{"compound": "cubic Ag₄BiPb", "space_group": "#216", "method": "PBEsol", "volume [Å^3/atom]": 20.9}
{"compound": "tetragonal As₂CaZn₂", "space_group": "#129", "method": "r2SCAN", "volume [Å^3/atom]": 20.4, "measured": "As2CaZn2 (P-3m1): volume 21.03 Å³/atom (diffraction)"}
{"compound": "orthorhombic NbNiPt", "space_group": "#28", "method": "PBEsol", "net magnetic moment μ [Bohr magnetons per atom]": 0.06}
{"compound": "orthorhombic Ag₂HgSe₄Sn", "space_group": "#31", "system": "+1% uniaxial strain along [010]", "method": "PBEsol", "E_strained − E_unstrained [meV/atom]": 0.313, "axial stress under uniaxial loading (tensile positive) [GPa]": 0.376}
{"compound": "tetragonal In₂Pd", "space_group": "#140", "method": "LDA", "N(E) within ~0.4 eV of EF [states/eV per atom]": 0.402}
{"compound": "RbAlP", "space_group": "C2/m", "method": "DD-r2SCANH", "computed bandgap [eV]": 1.43}
{"compound": "K3Ag3SbAs", "space_group": "R3m", "system": "at 6 GPa", "method": "GW (G₀W₀@HSE06)", "computed bandgap [eV]": 1.43}
{"compound": "cubic FeGaIrNi", "space_group": "#216", "method": "r2SCAN", "lattice parameter along the a axis [Å]": 5.897, "crystallographic density Dx [g/cm3]": 12.19, "⟨dNN⟩ [Å]": 2.554}
{"compound": "monoclinic Hg₂Mg₂S₃Te", "space_group": "#8", "method": "TM", "remark": "doubtful: it includes the strain energy of another functional's geometry", "formation energy [eV per atom]": -0.65}
{"compound": "orthorhombic F₈TlV", "space_group": "#38", "method": "GW (G₀W₀@r2SCAN)", "computed Eg^dir [eV]": 5.007, "median photon energy hν for optical transitions [eV]": 9.274}
{"compound": "rhombohedral Hg₂S₅Se₂Zn₅", "space_group": "#160", "method": "HSE06", "lattice parameter along the a axis [Å]": 3.983, "cell parameter along the c axis [Å]": 68.76, "crystallographic density Dx [g/cm3]": 5.517, "⟨dNN⟩ [Å]": 2.392, "shortest S–X distance (X in the first shell) [Å]": 2.337, "d_max from S to its first coordination shell [Å]": 2.535}
{"compound": "trigonal Li₁₄N₆O₃P₂", "space_group": "#147", "system": "+1.2% biaxial strain in the (0001) plane", "method": "r2SCAN", "computed Eg^dir [eV]": 4.605}